{"formula": "Li₂Mo₃Se₄", "sg": "No. 148", "xc": "r2SCAN", "cell volume per atom [A^3/atom]": 18.9}
{"formula": "La₂YO₃TeI", "sg": "No. 129", "xc": "r2SCAN", "cell volume per atom [A^3/atom]": 23.3}
{"formula": "Sc₂Nb₂F₁₃", "sg": "No. 1", "xc": "r2SCAN", "cell volume per atom [A^3/atom]": 14.6}
{"formula": "V₂Mo₃O₁₂", "sg": "No. 29", "xc": "r2SCAN+U", "cell volume per atom [A^3/atom]": 16.4}
{"formula": "hexagonal CoNiP", "sg": "P-62m", "xc": "r2SCAN", "cell volume per atom [A^3/atom]": 10.5}
{"formula": "Ti₃Si₃TeSe₂", "sg": "No. 35", "xc": "r2SCAN+rVV10", "cell volume per atom [A^3/atom]": 18.0}
{"formula": "Ga₃Se₄", "sg": "No. 215", "xc": "r2SCAN+rVV10", "cell volume per atom [A^3/atom]": 25.3}
{"formula": "CsY₃Te₄", "sg": "No. 160", "xc": "r2SCAN+rVV10", "cell volume per atom [A^3/atom]": 33.7}
{"formula": "Al₂Mo₃N₆", "sg": "No. 193", "xc": "r2SCAN", "cell volume per atom [A^3/atom]": 9.7}
{"formula": "CdZn₂Sn₃N₆", "sg": "No. 4", "xc": "r2SCAN+rVV10", "cell volume per atom [A^3/atom]": 14.0}
{"formula": "stibioclaudetite (SbAsO₃)", "xc": "r2SCAN+D4", "cell volume per atom [A^3/atom]": 16.1, "experiment": "volume 16.33 Å³/atom (diffraction)"}
{"formula": "TiMnSb", "sg": "No. 216", "xc": "r2SCAN", "cell volume per atom [A^3/atom]": 19.8}
{"formula": "LiCuZn₄In₂Te₈", "sg": "No. 111", "xc": "r2SCAN+rVV10", "cell volume per atom [A^3/atom]": 29.5}
{"formula": "Fe13Cu2Si4", "sg": "Cmmm", "xc": "r2SCAN", "cell volume per atom [A^3/atom]": 11.3}
{"formula": "CoNi2OsIr2Pt4", "sg": "P4/mmm", "xc": "r2SCAN", "cell volume per atom [A^3/atom]": 13.7}
{"formula": "Sr₂CaONF", "sg": "No. 62", "xc": "HSE06", "cell volume per atom [A^3/atom]": 17.2}